Computed values

Crystal, Space group, Case, Method, Result, experiment
Pd3Au8, C2/m, -, EAM (force field), lowest optical phonon at the zone centre (negative if imaginary) 40.88 cm⁻¹, -
B₂AsBi, R3m, -2% uniaxial strain along [11-20], HSE06, computed smallest direct gap 0.814 eV, -
In₃Al₃As₄P₂, Cm, -, r²SCAN, shortest distance from In to its first shell of neighbours 2.539 Å; longest distance from In to its first shell of neighbours 2.677 Å, -
ordered Ge₀.₅Si₀.₅O₂, C222₁, "+1.5% biaxial strain in the (010) plane, other dimensions held", PBEsol, computed smallest direct gap 4.338 eV, -
KAlSe2, I4/mcm, +2.4% biaxial strain in the (001) plane, PBEsol, onset of strong absorption (10 per μm) 3.707 eV; reflectance at 589 nm 18.81 %; refractive index at 589 nm 2.532; extinction coefficient at 589 nm 0.000; refractive index at 193 nm 1.937; extinction coefficient at 193 nm 2.017, -
C3H5N9, P-1, -3% biaxial strain in the (001) plane, r2SCAN+D3(BJ)-ATM, mean electron mass 2.29 m_e, -
SiSe, Cmc2₁, -, vdW-DF, energy of formation -0.30 eV/atom, -
Ti₃Co₂Si₃, Cmcm, -2.4% uniaxial strain along [010], r²SCAN, volume 13.3 Å³/atom, -
ordered CuCNSe₀.₅S₀.₅, Pm, -, HLE16, hole mass (harmonic mean over directions) 0.832 m_e, -
TiTa₄Re₅, P4/mmm, -, PBEsol, lowest optical phonon at the zone centre (negative if imaginary) 52.28 cm⁻¹, -
S, I4/mmm, at 1 GPa, LDA, volume 19.7 Å³/atom, S (Fddd) at ambient pressure: volume = 25.32 Å³/atom (diffraction)
SnCl₂F, I4/mmm, -, GW (G0W0@HSE06), computed band gap 3.56 eV, -